DFT results

At the HSE06@PBE level, CsI3 (Pnma) shows a calculated band gap of 2.70 eV. As measured, it has a band gap of 1.79 eV (single crystal).
At the HSE06 hybrid DFT level, BaSrHfTiO6 (P4/nmm) shows a calculated band gap of 3.34 eV.